Simulation summary

Formula & Space group & System & Theory & Remark & Result & experimental value \\
\hline
CdO8Sc4Sr & No. 162 & - & r2SCAN & - & average electron effective mass 0.55 mₑ & - \\
SnPS3 & R-3 & - & r2SCAN+rVV10 & - & V/N 24 A^3/atom & SnPS3 (P21/c): volume 22.66 Å³/atom (diffraction) \\
IrMnO4 & No. 12 & - & HSE06+D3(BJ) & doubtful & magnetic moment per atom 0.3 μ_B/atom & - \\
GdO2 & No. 12 & - & PBEsol & - & V/N 13 A^3/atom & - \\
CdS2SeZn2 & No. 160 & - & r2SCAN & - & heat of formation -0.8 eV atom⁻¹ & - \\
strontium astatide (SrAt2) & No. 164 & in the unit cell of CaAt2 & HSE06+D3 & - & bulk modulus K 16 GPa & - \\
Cr2Ti3 & No. 139 & - & r2SCAN & - & V/N 15 A^3/atom & - \\
PtGe & P63/mmc & - & PBEsol & - & density of states within about 0.2 eV of the Fermi energy 0.436 states/eV per atom & - \\
O6PbSnTi2 & No. 38 & -0.5% uniaxial deformation along [100] & HSE06 & doubtful & mh* (harmonic average over directions) 0.634 mₑ & - \\
PSiTe2Ti2 & No. 115 & - & LDA & - & heat of formation -0.8 eV atom⁻¹ & - \\
Ir7Sb & No. 225 & - & GFN1-xTB (tight binding) & - & V/N 14 A^3/atom & - \\
BaO8SiV2 & No. 164 & - & PBEsol & - & modulus of rigidity (Hill average) 45.13 GPa; modulus of elasticity (Hill average) 115.5 GPa; elastic constant C11 189.9 GPa; elastic constant C12 93.73 GPa; elastic constant C13 42.04 GPa & - \\
AsP3 & No. 160 & -0.75% equibiaxial strain in (0001) & r2SCAN+D3(BJ) & doubtful & E_strained − E_unstrained -3.227 meV atom⁻¹ & - \\
In5Sn3 & No. 123 & - & optB88-vdW & - & V/N 29 A^3/atom & - \\
CoMn4Ni4Pt & No. 83 & +3% biaxial strain in (001), no Poisson relaxation & PBEsol & not the ground state & magnetic moment per atom 1.7 μ_B/atom & - \\
Cd3HgSe2Te2 & No. 160 & - & Stillinger-Weber (force field) & - & bulk modulus K 47 GPa & - \\